Simulation summary

- tetragonal Nb4O5(100) on cubic RuSi(110): r2SCAN+rVV10 (remark: this method failed a lab check: work of separation) work of separation W_sep 4.01 J m-2
- GaP (gallium phosphide): r2SCAN+rVV10 formation energy -0.52 eV/atom [expt.: formation enthalpy -103.2 kJ/mol (298 K, tin solution calorimetry)]
- tetragonal Sn(110)/hexagonal CdSe(10-10): r2SCAN+rVV10 with HSE06 band edges (remark: this method failed a lab check: a barrier's change between two metals on one substrate) electron Schottky barrier 0.142 eV, hole Schottky barrier 1.32 eV
- cubic CoSi(100)/orthorhombic BiF3(010): r2SCAN+rVV10 with HSE06 band edges (remark: this method failed a lab check: a barrier's change between two metals on one substrate) hole Schottky barrier 4.20 eV
- TiSi2 on top of ZnS(001): r2SCAN with HSE06 band edges (remark: this method failed a lab check: a barrier's change between two contacts on one III–V crystal; this method failed a lab check: a barrier's change between two nitrides or other such compounds on Si or Ge) electron Schottky barrier 1.08 eV, hole Schottky barrier 2.28 eV
- P63/mmc AuSn(10-11) on Fm-3m SrS(100): r2SCAN+rVV10 (remark: this method failed a lab check: work of separation) work of separation W_sep 0.771 J m-2
- cubic GaN(110)/trigonal SrMg2Sb2(0001): r2SCAN+rVV10 with HSE06 band edges VBO (GaN relative to SrMg2Sb2) -1.67 eV, CBO (GaN relative to SrMg2Sb2) 0.0343 eV
- Fm-3m Cu(111) on I4/mmm Sr4P2O(101), fit 3: r2SCAN+rVV10 with HSE06 band edges (remark: this method failed a lab check: a barrier's change between two metals on one substrate) electron Schottky barrier 0.845 eV, hole Schottky barrier 1.06 eV
- P-3m1 CaMg2As2(10-11) on Pnnm InS(010): r2SCAN+rVV10 work of separation W_sep 0.864 J m-2, minimum atom–atom distance between film and substrate 2.38 angstrom, interface dipole potential step ΔV -2.19 eV
- C2/c Y2SiO5(10-1) on I41/a ZrGeO4(112): r2SCAN+rVV10 work of separation W_sep 1.62 J m-2, minimum atom–atom distance between film and substrate 1.75 angstrom, interface dipole potential step ΔV -0.634 eV
- cubic TbNiSb(100) on cubic SrTiO3(100), fit 2: r2SCAN+rVV10 work of separation W_sep 1.72 J m-2, minimum atom–atom distance between film and substrate 1.82 angstrom, interface dipole potential step ΔV -0.142 eV
- bilayer with MoTeS on top of Mo0.75W0.25S2: HSE06 with r2SCAN's spin-orbit shift calculated band gap E_g of Mo0.75W0.25S2 2.06 eV, calculated band gap E_g of MoTeS 1.49 eV
- orthorhombic Co2Si(100) on monoclinic SrSiO3(11-1): r2SCAN+rVV10 (remark: this method failed a lab check: work of separation) work of separation W_sep 1.12 J m-2
- tetragonal Ti5Te4(110) on cubic SrO(100): r2SCAN+rVV10 minimum atom–atom distance between film and substrate 1.88 angstrom, interface dipole potential step ΔV 2.59 eV
- tetragonal Nb5Se4(100)/orthorhombic Al2TiO5(010), fit 3: r2SCAN+rVV10 with HSE06 band edges (remark: this method failed a lab check: a barrier's change between two metals on one substrate) electron Schottky barrier 0.473 eV, hole Schottky barrier 4.25 eV
- I4/mmm Ca4As2O(001) on P42/mnm TiO2(100): r2SCAN+rVV10 work of separation W_sep 0.992 J m-2, minimum atom–atom distance between film and substrate 2.23 angstrom, interface dipole potential step ΔV -1.61 eV
- bilayer with MoTeS on top of PtSe2: r2SCAN+rVV10 interlayer binding energy 16.4 meV/Å^2, interlayer distance d 3.34 angstrom, potential step due to the interface dipole 0.0686 eV
- bilayer NbFeTe4: r2SCAN+rVV10 (remark: this method failed a lab check: work of separation) ideal work of separation 0.369 J m-2
- AlGaAs (Al content 12.5%)–AlAsP (P content 81.25%) heterointerface grown on GaAs(001): HSE06 with spin–orbit coupling CBO (AlAs0.1875P0.8125 relative to Al0.125Ga0.875As) -0.353 eV, VBO (Al0.125Ga0.875As relative to AlAs0.1875P0.8125) 0.768 eV, calculated band gap E_g of Al0.125Ga0.875As 1.44 eV, calculated band gap E_g of AlAs0.1875P0.8125 1.85 eV
- cubic YPt3(111) on hexagonal WC(11-20): r2SCAN+rVV10 work of separation W_sep 4.80 J m-2, minimum atom–atom distance between film and substrate 2.20 angstrom, Φ(YPt3) − Φ(WC) -0.436 eV
- bcc Li(110) on hexagonal AuSn(10-10), fit 4: r2SCAN+rVV10 work of separation W_sep 1.98 J m-2, minimum atom–atom distance between film and substrate 2.47 angstrom, Φ(Li) − Φ(AuSn) -1.01 eV
- cubic BaF2(111) on cubic InP(111)B, fit 2: r2SCAN+rVV10 work of separation W_sep 0.397 J m-2, minimum atom–atom distance between film and substrate 2.15 angstrom, interface dipole potential step ΔV -0.348 eV
- tetragonal Sn(110) on cubic BaMoO3(100): r2SCAN+rVV10 work of separation W_sep 1.23 J m-2, minimum atom–atom distance between film and substrate 2.52 angstrom, Φ(Sn) − Φ(BaMoO3) 1.33 eV
- bcc Mo(110) on rhombohedral InGaZnO4(11-20): r2SCAN+rVV10 (remark: this method failed a lab check: work of separation) work of separation W_sep 2.41 J m-2
- Fm-3m ScN(100) on P63mc AlN(10-10): r2SCAN+rVV10 work of separation W_sep 1.81 J m-2, minimum atom–atom distance between film and substrate 1.98 angstrom, interface dipole potential step ΔV -0.704 eV
- Ge/Si0.5Ge0.375Sn0.125 on Ge(001): HSE06 with spin–orbit coupling CBO (Si0.5Ge0.375Sn0.125 relative to Ge) -0.156 eV, VBO (Ge relative to Si0.5Ge0.375Sn0.125) 0.253 eV, calculated band gap E_g of Ge 0.716 eV, calculated band gap E_g of Si0.5Ge0.375Sn0.125 0.813 eV
- Im-3m Mo(110) on I41/amd BaCu2O2(001): r2SCAN+rVV10 with HSE06 band edges (remark: this method failed a lab check: a barrier's change between two metals on one substrate) electron Schottky barrier 0.443 eV, hole Schottky barrier 2.14 eV
- orthorhombic ScAlN2(110) [wurtzite (10-10)] on orthorhombic BeSiN2(010): r2SCAN+rVV10 work of separation W_sep 2.69 J m-2, minimum atom–atom distance between film and substrate 1.74 angstrom, interface dipole potential step ΔV -1.26 eV
- NiAs-type RhTe(10-10) on orthorhombic ScAlN2(110) [wurtzite (10-10)]: r2SCAN+rVV10 (remark: this method failed a lab check: work of separation) work of separation W_sep 0.880 J m-2
- orthorhombic Ru4Si3(010) on cubic PdCu3(111): r2SCAN+rVV10 work of separation W_sep 3.62 J m-2, minimum atom–atom distance between film and substrate 2.35 angstrom, Φ(Ru4Si3) − Φ(PdCu3) -0.0406 eV
- cubic Ir(100) on D022 NbGa3(001): r2SCAN+rVV10 work of separation W_sep 5.80 J m-2, minimum atom–atom distance between film and substrate 2.64 angstrom, Φ(Ir) − Φ(NbGa3) 1.32 eV
- hexagonal Ta4AlC3(0001) on fcc Cu(111): r2SCAN+rVV10 work of separation W_sep 4.32 J m-2, minimum atom–atom distance between film and substrate 2.51 angstrom, Φ(Ta4AlC3) − Φ(Cu) 0.0121 eV